Simulation summary

| compound | symmetry | case | experiment | theory | remark | result |
|---|---|---|---|---|---|---|
| L11 PtCu | R-3m | (11-20)-oriented surface, 5.5 Å film | - | LDA | - | work function 5.42 eV |
| RuFeCTe | Pmn2<sub>1</sub> | 2D form, 2 layers | - | PBE+D3(BJ) | - | work function 4.15 eV |
| MgPbSSe | R3m | (11-20)-oriented surface, 4.0 Å film | - | GGA-PBE | - | ionization energy 5.33 eV |
| rock-salt AlAs | Fm-3m | (001)-oriented surface, 10.5 Å film | - | GGA-PBEsol | - | density of states within about 0.2 eV of the Fermi level 0.366 states/eV per atom |
| wurtzite MgO | - | (11-20)-oriented surface, 13.2 Å film | bulk MgO (Fm-3m): band gap = 7.7 eV (direct, optical) | LDA | - | theoretical smallest direct gap 3.090 eV |
| PtNiGe<sub>2</sub> | P2<sub>1</sub>/m | - | - | GGA-PBE | - | theoretical band gap 0.00 eV |
| CdHgZnS<sub>3</sub> | P3m1 | v<sub>Hg</sub><sup>×</sup> (site 2 of 2), 36-atom cell | - | HSE | doubtful: the moment doesn't fit the electron count, so bands are partly filled on this k-mesh | theoretical widest gap near the Fermi level 1.256 eV; theoretical gap between filled and empty levels 0.000 eV; net spin moment of the cell 1 μB; largest spin moment on one atom 0.141 μB |
| InLiO | P4/mmm | (110)-oriented surface, 8.3 Å film | - | LDA | - | surface energy 0.62 J/m² |
| BaCd<sub>2</sub>Sb<sub>2</sub> | P-3m1 | (11-20)-oriented surface, 7.3 Å film | - | GGA-PBE | - | ionization energy 3.76 eV |
| Ti<sub>3</sub>SeS<sub>2</sub> | Cm | Zr<sub>Ti</sub> (next to 3 S and 3 Se), 1 in 18 | - | r²SCAN | doubtful: it includes the strain energy of another functional's geometry | substitution energy -0.12 eV |
| BiSbSeTe<sub>2</sub> | R3m | 2D form, 1 layer | - | PBEsol+D3(BJ) | - | electron effective mass 0.10 electron masses |
| HgZnTe2 | R3m | (11-20) surface, 8.8 Å film | - | HSE | - | theoretical band gap 1.90 eV |
| TaWSi<sub>4</sub> | P-1 | - | - | r²SCAN | - | volume 13.9 Å³ per atom |
| face-centered cubic Rh | - | (111)-oriented surface, 8.8 Å film | work function = 5.2 eV (single crystal, (111) face) | GGA-PBEsol | - | work function 5.29 eV |
| monoclinic LuNbS6 | Pm | - | - | vdW-DF-cx | doubtful: it includes the strain energy of another functional's geometry | formation energy -1.23 eV per atom |
| PtNiAlAs | Pmn2<sub>1</sub> | - | - | PET-OMat-S (machine-learned potential) | - | formation energy -0.48 eV per atom |
| eta-AuSn4 | Ccce | (001) surface, 9.8 Å film | - | GGA-PBEsol | - | surface energy 0.59 J/m² |
| AlIn2Ga9N12 | Cm | - | - | SevenNet-0 (machine-learned potential) | - | bulk modulus 171 GPa |
| Nb<sub>2</sub>CN | R-3m | - | - | PET-OMAD-S (machine-learned potential) | - | volume 10.8 Å³ per atom |
| In2GaAlO6 | P-6m2 | neutral Ga-on-In antisite, 30-atom cell | - | GGA-PBE | - | mean outward shift of the defect site's first shell of neighbours -0.129 Å; largest shift of a host atom 0.131 Å |
| wurtzite InN | P6<sub>3</sub>mc | - | a = 3.533, c = 5.693 Å (300 K), density = 6.81 g/cm³ (298 K) | GGA-PBE | - | lattice constant a 3.583 Å; lattice constant c 5.790 Å; density 6.647 g/cm³; mean distance to the nearest neighbour 2.184 Å; mean distance from In to its 4 nearest neighbours 2.187 Å |
| SrCdF<sub>4</sub> | R-3m | (11-20)-oriented surface, 4.0 Å film | - | GGA-PBEsol | - | theoretical band gap 4.45 eV |
| LiCoF<sub>4</sub> | P2<sub>1</sub>/c | (010)-oriented surface, 7.2 Å film | - | WC | not the ground state | magnetic moment 0.56 μB per atom |
| Mg3SSeTe | No. 156 | neutral V_Mg defect (next to 1 Se and 3 Te), 54-atom cell, from the pure elements | - | WC | doubtful: it includes the strain energy of another functional's geometry | formation energy 3.26 eV |
| SnGeSe<sub>2</sub>S<sub>2</sub> | P2/m | - | - | LDA | - | volume 22.1 Å³ per atom |
| LaIrGe<sub>3</sub> | I4mm | As<sub>Ge</sub> (5-fold site), 1 in 15 | - | r²SCAN | - | density of states within about 0.4 eV of the Fermi level 0.297 states/eV per atom |
| PbMgO<sub>2</sub> | P4/nmm | (100)-oriented surface, 9.6 Å film | - | GGA-PBE | - | surface energy 0.51 J/m² |
| MgHgZnTe<sub>3</sub> | P3m1 | - | - | GGA-PBE | - | hole mass (harmonic mean over directions) 0.135 m_e; shear modulus (Hill average) 13.86 GPa; Young's modulus (Hill average) 37.00 GPa; elastic constant C11 60.89 GPa; elastic constant C12 28.63 GPa |
| GaAl<sub>3</sub>As<sub>4</sub> | Pm | Ge<sub>Al</sub> (site 1 of 6), 16.7% Ge | undoped Ga0.25Al0.75As (alloy, F-43m): band gap = 2.0 eV (300 K, indirect, Schottky barrier photoresponse) | MS2 | - | theoretical widest gap near the Fermi level 0.493 eV; theoretical gap between filled and empty levels 0.000 eV |
| ZrTiO4 | I41/a | (001) surface, 5.2 Å film | - | LDA | - | surface energy 1.40 J/m² |
| Cd2MgS3 | P3m1 | (11-20) surface, 4.1 Å film | - | HSE06@PBE | - | ionization energy 6.89 eV |
| Li<sub>6</sub>TeO<sub>6</sub> | R-3 | - | a = 7.922, c = 6.956 Å (diffraction) | GGA-PBE | - | lattice constant a 8.143 Å; lattice constant c 7.226 Å; density 3.184 g/cm³; mean distance to the nearest neighbour 1.943 Å; shortest distance between two atoms 1.941 Å |